First-principles data

formula & symmetry & method & calculated energy band gap [eV] & experimental value \\
\hline
CuAt & F-43m & HSE06 hybrid DFT & 1.35 & - \\
MoCd7As16 & I222 & HSE06 hybrid DFT & 0.57 & - \\
LiMgB3C3 & R-3c & r2SCAN meta-GGA & 0.11 & - \\
ordered Ga1.5Al0.5O3 & Ia-3 & HSE06 hybrid DFT & 4.88 & Ga1.5Al0.5O3 (alloy, monoclinic beta, C2/m): band gap 5.15 eV (film, XPS energy loss onset) \\
Sr4W3O13 & P-1 & HSE06 hybrid DFT & 4.16 & - \\
CsWNSe2 & Pbcm & G0W0 with spin-orbit coupling & 2.17 & - \\
Na2Zn3Sn2S8 & P-4 & HSE06 hybrid DFT & 2.56 & - \\
K2Sn(AsO4)2 & P-3 & r2SCAN meta-GGA & 3.88 & - \\
ordered CdSe0.25S0.75 & Pmn21 & HSE06 hybrid DFT & 2.04 & - \\
LiAcMg7Zn15N16 & P3m1 & r2SCANh & 1.30 & - \\
Ga8Al7BiAs16 & I-42m & HSE06 hybrid DFT & 0.64 & - \\
Zr4Tl2C3 & P-3m1 & r2SCAN meta-GGA & 0.00 & - \\
MgZnGaS3Cl & Pc & DD-RSH-CAM with spin-orbit coupling & 3.67 & - \\
ZnIn2GeN4 & Pna21 & DD-RSH-CAM with spin-orbit coupling & 1.82 & - \\
Gd3GaO6 & Cmc21 & HSE06 hybrid DFT & 5.28 & - \\
La2ThScNi4 & Pmm2 & r2SCAN meta-GGA & 0.00 & - \\
Ge2SiSe4Br4 & P2221 & HSE06 hybrid DFT & 2.78 & - \\
LiAlSnF8 & P-1 & HSE06 hybrid DFT & 7.16 & - \\
Zn2AuScO4 & P-3m1 & HSE06 hybrid DFT & 2.20 & - \\
SrCa3SiTe2 & C2 & HSE06 hybrid DFT & 1.57 & - \\
CuAu-ordered CuInTe2 & P-4m2 & r2SCAN+rVV10 & 0.34 & CuInTe2 (I-42d): band gap 0.96 eV \\
ZrIrBe & P-62m & r2SCAN meta-GGA & 0.00 & - \\
Rb2Sr8Te9 & R-3m & G0W0 with spin-orbit coupling & 2.73 & - \\
Mg3Se2S & P-3m1 & HSE06 hybrid DFT & 2.82 & - \\
ZnGaPS & R3m & HSE06+D3 & 2.79 & - \\
Li2GdScNb20O32 & P1 & HSE06 hybrid DFT & 1.08 & - \\
Rb2LuScO4 & C2/m & HSE06 hybrid DFT & 4.93 & - \\
La2(CN2)3 & C2/m & HSE06 hybrid DFT & 3.80 & - \\
ordered Na0.875Li0.125 & Fm-3m & r2SCAN meta-GGA & 0.00 & - \\
Pb2GeO6 & P42/mnm & r2SCAN meta-GGA & 0.00 & - \\
Zn4Be3H4Te5 & P1 & evGW0 & 3.33 & - \\
WBS4 & P1 & HSE06+D3 & 1.84 & - \\